DFT results

At the MACE-MPA-0+D3(BJ) (machine-learned potential) level, ordered Sc$_{0.25}$In$_{0.75}$N (space group Pm-3m) (-4.5% (001) biaxial strain) shows a lowest optical phonon frequency at Γ (imaginary shown as negative) of -157.2 cm^-1.
According to GGA-PBEsol, SbGa2AlP4 (space group P-4m2) has a V/N of 22.3 Å3/atom.
At the GGA-PBE level, CdHg5Te6 (space group C2) (+1% biaxial strain in the (001) plane) shows an average electron effective mass of 0.38 m_e.
At the MACE-MPA-0 (machine-learned potential) level, SnGe$_4$Si (space group P2$_1$) shows a V/N of 24.6 Å3/atom.
At the PBEsol+D3(BJ) level, MgCdSn2O6 (space group R3) (+2% uniaxial strain along [1-100], other dimensions held) shows a calculated band gap of 1.50 eV.
According to GGA-PBE, ordered Ge$_{0.7}$Si$_{0.3}$ (space group R3m) (+1% biaxial strain parallel to (11-20), zero out-of-plane strain) has a calculated band gap of 0.23 eV.
At the PET-OMAD-S (machine-learned potential) level, Pb$_8$S$_6$SeTe (space group R-3m) shows a C$_{44}$ of 44.53 GPa, a ν$_H$ of 0.288, a polycrystalline longitudinal sound velocity of 3.273 km/s, an isotropic aggregate V$_S$ of 1.786 km/s and a θ$_D$^el of 197.9 K.
According to WC, 4H-carborundum has a calculated minimum direct band gap of 3.266 eV. In experiments on SiC (cubic, F-43m), the smallest direct gap is 6.0 eV (300 K).
According to HSEsol, the zirconium vanadium oxide Zr$_{11}$VO$_{24}$ (space group Pmm2) (+3% biaxial strain parallel to (001), zero out-of-plane strain) has a largest atomic spin magnetic moment of 0.781 μ_B.
According to PET-OMat-S (machine-learned potential), the lead aluminum sulfide PbAl$_2$S$_4$ (space group Cccm) (-2% (001) biaxial strain) has a V/N of 23.2 Å3/atom.
According to rev-vdW-DF2, the yttrium gold aluminum telluride Y$_2$AuAlTe$_5$ (space group P3m1) (+1.6% (10-10) biaxial strain) has a density of states N(E) averaged over approximately E$_F$ ± 0.2 eV of 0.239 states/eV per atom, an energy difference ΔE with respect to the unstrained lattice of 2.117 meV atom⁻¹ and an average in-plane stress (tensile positive) of 0.748 GPa.
According to PET-MAD-S 1.6 (machine-learned potential), wurtzite gallium monoarsenide (space group P6$_3$mc) (-2.25% uniaxial deformation along [11-20]) has an energy difference ΔE with respect to the unstrained lattice of 4.013 meV atom⁻¹ and a uniaxial stress (tension positive) of -2.542 GPa.
According to GGA-PBE, the copper nickel phosphide CuNiP (space group P-62m) has a formation enthalpy of -0.10 eV/atom.
According to GW (G0W0@PBE), zirconium(IV) silicate (ZrSiO$_4$) (space group F-43m) has a calculated minimum direct band gap of 6.861 eV.
According to GGA-PBE, ErFe₄Co₅Ge₄ (space group I4/mcm) (remark: 4f levels left out) has a calculated E$_{CBM}$ − E$_{VBM}$ over the mesh k-points only (may exceed the true E$_g$, taken as 0 if below 0.1 eV) of 0.00 eV.
At the BLYP+D3 level, chalcopyrite zinc tin antimonide (+0.8% uniaxial deformation along [001]) shows a V/N of 33.2 Å3/atom.
At the GGA-PBEsol level, HgGeSb$_2$ (space group R3m) (+0.8% uniaxial deformation along [0001]) shows a V/N of 31.7 Å3/atom.
According to r²SCAN, the zirconium aluminum carbide Zr$_3$Al$_3$C$_5$ (space group P6$_3$/mmc) (-1% (0001) biaxial strain) has a calculated band gap of 0.00 eV. When unstrained Zr3Al3C5 (P63/mmc) is measured, the band gap is 0 eV (metallic, no gap).
According to GGA-PBE, simple cubic elemental bismuth has a V/N of 35.0 Å3/atom. Measurements on Bi (R-3m) find a volume of 35.38 Å³/atom (diffraction).
According to r2SCAN+D3(BJ), BiSbTe$_3$ (space group R-3m) (ordered, space group R-3m, 33% unlike pairs) (remark: doubtful: it includes the strain energy of another functional's geometry) has a total energy with respect to the R-3m configuration with 0% unlike-atom pairs of 1.023 meV atom⁻¹.
According to GGA-PBE, calcium titanium trioxide (CaTiO$_3$) (space group P4mm) (remark: without LO-TO splitting) has a highest optical phonon frequency at Γ of 723 cm^-1.
At the r²SCAN level, HfSi$_2$O$_6$ (space group C2) shows a V/N of 15.2 Å3/atom.
According to GLLB-SC, rubidium hexaiodostannate(IV) (Rb$_2$SnI$_6$) (space group Fm-3m) has a calculated minimum direct band gap of 0.730 eV.
According to LDA, CaMnSe2 (space group I41/amd) has a largest atomic spin magnetic moment of 4.147 μ_B.
At the LDA level, NaBiTi2O6 (space group P4mm) (at 2 GPa) shows a unit-cell parameter a of 5.373 Å, a c-axis length of 3.979 Å, a ρ of 6.125 g/cm^3, a mean NN distance of 1.953 Å, a minimum first-shell distance around O of 1.770 Å and a maximum distance from O to its first-shell neighbors of 1.927 Å. When Na0.5Bi0.5TiO3 (alloy, rhombohedral perovskite, R3c) at ambient pressure is measured, the density is 6.01 g/cm³ (ceramic, X-ray density, powder XRD Rietveld).
According to MACE-MPA-0 (machine-learned potential), the Ti-Nb-Co compound TiNb$_3$Co$_4$ (space group P4/mmm) (+2% (001) biaxial strain) (remark: doubtful: it relaxed to a cell whose proportions differ from the given one's by over 8%) has an energy difference ΔE with respect to the unstrained lattice of 10.77 meV atom⁻¹ and an average in-plane stress (tensile positive) of 6.308 GPa.
At the HSE06@PBE level, ordered Ge$_{0.5}$Si$_{2.5}$N$_4$ (space group Pm) (+3% biaxial strain parallel to (001), zero out-of-plane strain) shows a calculated minimum direct band gap of 5.239 eV.
According to GGA-PBEsol, the magnesium nickel oxide MgNi$_3$O$_4$ (space group R-3m) (pressurized to 6 GPa) has a total magnetic moment per atom of 0.00 Bohr magnetons per atom.
At the GGA-PBE level, CuAu-I ordered InGaAs2 (space group P-4m2) shows a ρ of 5.213 g/cm^3, a mean NN distance of 2.556 Å, a unit-cell parameter a of 4.216 Å, a c-axis length of 5.993 Å and a closest interatomic contact involving gallium of 2.525 Å.
At the LDA level, ordered Ge$_{0.25}$Si$_{0.75}$ (space group P3m1) shows a V/N of 20.3 Å3/atom.
According to WC, monoclinic ZrO2 (space group P21/c) (-2.25% biaxial strain in the (010) plane, other dimensions held) has an average electron effective mass of 1.29 m_e.
According to LAK, the Mg-Ni compound Mg$_2$Ni (space group Fm-3m) has a density of states N(E) averaged over approximately E$_F$ ± 0.2 eV of 0.366 states/eV per atom and an avg. Fermi velocity v$_F$ of 8.018 10⁵ m/s.